Ba2SrZr3O9 [P4/mmm] / rigid-ion Morse (force field) / elastic constant C44 77.76 GPa / Poisson's ratio (Hill average) 0.262 / longitudinal speed of sound in a polycrystal 7.336 km/s / transverse speed of sound in a polycrystal 4.169 km/s / elastic Debye temperature 564.0 K
Ti5W3 [Im-3m, cubic] / BLYP / density of states within about 0.2 eV of the Fermi level 1.671 states/eV per atom
NbS2 [P-3m1, trigonal], +2% biaxial strain in the (0001) plane / GFN1-xTB (tight binding) / lowest optical phonon at the zone centre (negative if imaginary) 121.6 cm⁻¹
ZnSnO3 [R32, rhombohedral] / SevenNet-0 (machine-learned potential) / bulk modulus 153 GPa
wurtzite ZnSe [P63mc] / DFT-PBE (remark: doubtful) / mean electronic relative permittivity 7.208 / long-wavelength refractive index (mean over directions) 2.685 [experimental value: ZnSe (F-43m): electronic permittivity 5.7, refractive index 2.62]
Ge2Mo3C3Sn2 [P3m1, trigonal] / rev-vdW-DF2 / density of states within about 0.2 eV of the Fermi level 0.528 states/eV per atom
TiW3 [C2/m], +2% uniaxial strain along [010], other dimensions held / DFT-PBEsol / density of states within about 0.2 eV of the Fermi level 0.703 states/eV per atom / energy relative to the unstrained cell 7.082 meV/atom / uniaxial stress, positive in tension 7.371 GPa
Hg2SeTe [R3m, rhombohedral] / DFT-r2SCAN (remark: without LO-TO splitting) / highest zone-center phonon 159 cm-1
trigonal LiNbO3 / DFT-PBEsol / bulk modulus 116 GPa [experimental value: bulk modulus 112 GPa]
ZrS3 [P21/m, monoclinic], +1% biaxial strain in the (001) plane / GFN1-xTB (tight binding) (remark: doubtful: it relaxed to a cell whose proportions differ from the given one's by over 8%) / volume 19.1 Å³/atom
hexagonal SrMnO3 [P63/mmc, hexagonal], +1.6% uniaxial strain along [1-100] / DFT-PBEsol (remark: not the ground state) / volume 11.6 Å³/atom [experimental value: unstrained SrMnO3 (P63/mmc): volume 11.64 Å³/atom (diffraction)]
KNi2Se2 [I4/mmm], +1.6% biaxial strain in the (001) plane / DFT-PBEsol / lattice constant a 3.938 Å / lattice constant c 12.52 Å / density 5.379 g/cm³ / mean distance to the nearest neighbour 2.549 Å / shortest distance from Se to its first shell of neighbours 2.351 Å / longest distance from Se to its first shell of neighbours 2.351 Å [experimental value: unstrained KNi2Se2 (ThCr2Si2-type tetragonal, I4/mmm): a = 3.893, c = 13.316 Å (15 K, neutron powder diffraction)]
Si2CN4 [Aea2, orthorhombic], +1% biaxial strain in the (001) plane / DFT-PBE / longest distance from Si to its first shell of neighbours 1.753 Å / strain normal to the (001) plane -0.529 %
Ti5MoN6 [C2/m], -1.2% uniaxial strain along [001] / WC / computed band gap 0.00 eV
SrAl2SnO6 [I-42m, tetragonal] / mBJ / computed smallest direct gap 2.349 eV
Zn3Pb5O8 [P4mm, tetragonal] / PBE+D3(BJ) / volume 18.3 Å³/atom
K2SbNbO6 [Pm, monoclinic], +4.5% shear strain between [100] and [010] / r²SCAN+rVV10 / electron effective mass 0.27 m_e
CdHg4Te5 [Imm2, orthorhombic] / DFT-r2SCAN / shear modulus (Hill average) 13.74 GPa / Young's modulus (Hill average) 36.99 GPa / Poisson's ratio (Hill average) 0.346 / longitudinal speed of sound in a polycrystal 2.837 km/s / transverse speed of sound in a polycrystal 1.376 km/s / elastic Debye temperature 140.0 K [experimental value: Hg0.8Cd0.2Te (alloy, F-43m): Young's modulus 48.1 GPa (single crystal, (111) face, Bridgman-grown)]
HfZrNi6B [P4mm, tetragonal] / SevenNet-0 (machine-learned potential) / bulk modulus 196 GPa
In4P3As [Cm, monoclinic] / GFN1-xTB (tight binding) / volume 26.9 Å³/atom
Cd5PbS6 [Cm, monoclinic] / DFT-PBE / computed smallest direct gap 1.611 eV
Cs6Se2ICl [P-6m2, hexagonal] / DFT-r2SCAN / formation energy -1.40 eV/atom
Zn3SSeTe [P3m1, trigonal], +1.5% biaxial strain in the (0001) plane, other dimensions held / PBE+D3(BJ) / electron effective mass 0.10 m_e
AlH3 [R-3c], -0.75% biaxial strain in the (10-10) plane / PET-OMAD-S (machine-learned potential) / energy relative to the unstrained cell 0.253 meV/atom / mean in-plane stress, positive in tension -0.729 GPa
TaVSe5 [P2/m, monoclinic] / DFT-PBEsol / magnetic moment 0.08 μB/atom
Cd2Zn5S6Se [R3m, rhombohedral] / DFT-PBE / formation energy -0.71 eV/atom
HfTiO4 [P21/c] / GW (G0W0 from PBE) / computed smallest direct gap 3.841 eV
Ag3AsSe4 [I-42m] / DFT-PBE / volume 26.9 Å³/atom
RbFeH4 [P4/mmm] / DFT-r2SCAN (remark: not the ground state; doubtful: it includes the strain energy of another functional's geometry) / formation energy 0.13 eV/atom
In2AlN3 [P3m1, trigonal], -2% biaxial strain in the (0001) plane / DFT-PBE / energy relative to the unstrained cell 10.64 meV/atom / mean in-plane stress, positive in tension -5.835 GPa
AgLi2CuS2 [P-6m2, hexagonal], at 12 GPa / PBE+D3 (remark: doubtful: the gap is so narrow that the bands may be crossed or inverted) / computed smallest direct gap 0.068 eV
CaTiCo10 [P6/mmm, hexagonal], -1.5% biaxial strain in the (0001) plane / DFT-PBE (remark: doubtful) / strain normal to the (0001) plane 0.998 %